DFT results

crystal  symmetry  system  experimental value  method  remark  result
TiTa2N3  P63/mmc  -  -  PET-MAD-S 1.6 (machine-learned potential)  -  bulk modulus 281 GPa
AlIrCoTi  Pmmm  -  -  r2SCAN meta-GGA  -  density of states within about 0.2 eV of the Fermi level 0.330 states/eV per atom; mean Fermi velocity 4.088 10⁵ m/s; spin polarisation near the Fermi level 90.91 %; largest spin moment on one atom 1.313 μB
Y2La2Ba3O9  R3  -  -  r2SCAN meta-GGA  -  density 5.690 g/cm³; mean distance to the nearest neighbour 2.365 Å; lattice constant a 6.213 Å; lattice constant c 26.50 Å; mean distance from Y to its 6 nearest neighbours 2.290 Å; mean distance from La to its 6 nearest neighbours 2.446 Å
PdCoMn4Mo6  I4/mmm  in the V6Mn4CoPd lattice  -  PET-OMat-S (machine-learned potential)  without LO-TO splitting  highest zone-center phonon frequency 349 cm⁻¹
CsNa2Bi  Pmmn  -1.5% uniaxial strain along [010], other dimensions held  -  r2SCAN meta-GGA  without LO-TO splitting  highest zone-center phonon frequency 186 cm⁻¹
PtRb2Se2  Immm  -  -  r2SCAN meta-GGA  without LO-TO splitting  highest zone-center phonon frequency 211 cm⁻¹
Ni8W  I4/mmm  -  -  DFT (PBEsol)  without LO-TO splitting  highest zone-center phonon frequency 299 cm⁻¹
AgRhMo  Imm2  -  -  PET-OMat-S (machine-learned potential)  -  shear modulus (Hill average) 79.76 GPa; Young's modulus (Hill average) 208.8 GPa; Poisson's ratio (Hill average) 0.309; longitudinal speed of sound in a polycrystal 5.137 km/s; transverse speed of sound in a polycrystal 2.702 km/s; elastic Debye temperature 360.5 K
gallium monophosphide  P42/mnm  -  GaP (zincblende, F-43m): smallest direct gap 2.78 eV (300 K, at zone centre)  HSE06 hybrid DFT  -  calculated smallest direct gap 2.113 eV
L12 Rh3Ta  Pm-3m  -  volume 14.38 Å³/atom (diffraction)  TM  -  volume 14.4 Å³ per atom
GaTa2C  R-3m  -  GaTa2C (P63/mmc): density 13.05 g/cm³ (theoretical density from lattice parameters)  r2SCAN meta-GGA  -  density 12.82 g/cm³; mean distance to the nearest neighbour 2.336 Å; lattice constant a 3.122 Å; lattice constant c 20.43 Å; shortest distance from Ga to another atom 2.845 Å
NaH3N3C3O3Cl  R3m  -2.25% isotropic strain within the (0001) plane  -  HISS  -  calculated smallest direct gap 7.331 eV